Simulation summary

Calculations on Mn2Fe5SiB2 in P4/mbm with r2SCAN yield a mean atomic volume of 10.1 Å³ per atom.
With r2SCAN, we obtain for TiVCr in Imma a mean atomic volume of 14.0 Å³ per atom.
Calculations on Cr2Co5Ni4 in C2/m with r2SCAN yield a mean atomic volume of 11.1 Å³ per atom.
Calculations on SrPtIn4 in Cmcm with r2SCAN yield a mean atomic volume of 24.6 Å³ per atom.
Calculations on LaPt4Al6 in P-6m2 with r2SCAN yield a mean atomic volume of 17.0 Å³ per atom.
With r2SCAN+rVV10, we obtain for Ba2GaPuS5 in Cmc21 a mean atomic volume of 26.5 Å³ per atom.
With r2SCAN, we obtain for Ca2VPt7P3 in I-4m2 a mean atomic volume of 16.8 Å³ per atom.
With r2SCAN, we obtain for LaRhSn2 in Cmcm a mean atomic volume of 24.9 Å³ per atom.
With r2SCAN, we obtain for Hf4MoC3N2 in R-3m a mean atomic volume of 11.7 Å³ per atom.
With r2SCAN+rVV10, we obtain for Nd3Au3Bi4 in I-43d a mean atomic volume of 26.6 Å³ per atom.
With r2SCAN, we obtain for Rb3OsH7 in Fmm2 a mean atomic volume of 15.4 Å³ per atom.
Calculations on Cs2RbTlBr6 in P21/c with r2SCAN+rVV10 yield a mean atomic volume of 39.7 Å³ per atom.
Calculations on Sc2O3 in R-3c with r2SCAN yield a mean atomic volume of 11.7 Å³ per atom. Experiment gives Sc2O3 (Ia-3) a volume of 11.96 Å³/atom (diffraction).
Calculations on SrNi4Sn6 in I-42m with r2SCAN yield a mean atomic volume of 19.9 Å³ per atom.
With r2SCAN, we obtain for La2MgZn2 in P4/mbm a mean atomic volume of 27.0 Å³ per atom.
With r2SCAN, we obtain for AuSn5P4 in I4/mmm a mean atomic volume of 21.8 Å³ per atom.